We ran HSE06 on monoclinic Ba2LaTaO6 (C2/m, No. 12) and found that its atomic volume is 16.1 Å³ per atom.

We ran PBEsol on tetragonal CsKCa2P2 (P4mm, No. 99) and found that its atomic volume is 32.1 Å³ per atom.

We ran PBEsol on cubic ordered Zn0.25Cd0.75Se (P-43m, No. 215) and found that its atomic volume is 26.7 Å³ per atom.

We ran r2SCAN on monoclinic MgSn2HgSe4 (P2/m, No. 10) and found that its atomic volume is 24.8 Å³ per atom.

We ran LDA on hexagonal VMoSe4 (P-6m2, No. 187) (remark: doubtful) and found that its atomic volume is 18.8 Å³ per atom.

When tetragonal Zr4In (I4/m, No. 87) is calculated with r2SCAN+SOC, the atomic volume is 22.8 Å³ per atom.

We ran MACE-MPA-0 (machine-learned potential) on Pb2Mn2S3Te (Pm) (remark: doubtful: it relaxed to a cell whose proportions differ from the given one's by over 8%) and found that its atomic volume is 28.2 Å³ per atom.

We ran r2SCAN on tetragonal B3N2As (I-4m2, No. 119) (+0.75% strain applied along the [110] axis) and found that its atomic volume is 8.2 Å³ per atom.

We ran WC on Mg3HgTe4 (P-43m) (at 2 GPa) and found that its atomic volume is 32.2 Å³ per atom.

When V2CoSi2 (Immm) is calculated with r2SCAN, the atomic volume is 12.4 Å³ per atom.

When LiGaSe2 (Pna21) is measured, the volume is 22.98 Å³/atom (diffraction). When chalcopyrite lithium gallium selenide is calculated with MS-PBEl, the atomic volume is 24.1 Å³ per atom.

We ran r2SCAN on orthorhombic Fe4Pd3Pt (C222, No. 21) and found that its atomic volume is 13.8 Å³ per atom.

We ran r2SCAN on trigonal W2MoGeC4 (P3m1, No. 156) and found that its atomic volume is 12.6 Å³ per atom.

When tetragonal RhAl2In (I-4m2, No. 119) is calculated with r2SCAN, the atomic volume is 16.0 Å³ per atom.

In the lab, Mn3PtN (Pm-3m) shows a volume of 12.53 Å³/atom (diffraction). When antiperovskite Mn3PtN (Pm-3m) is calculated with BEEF-vdW (remark: not the ground state), the atomic volume is 12.5 Å³ per atom.

When tetragonal sodium zinc arsenate (NaZnAsO4) (I-4, No. 82) (+1% strain applied along the [100] axis) is calculated with LDA, the atomic volume is 13.2 Å³ per atom.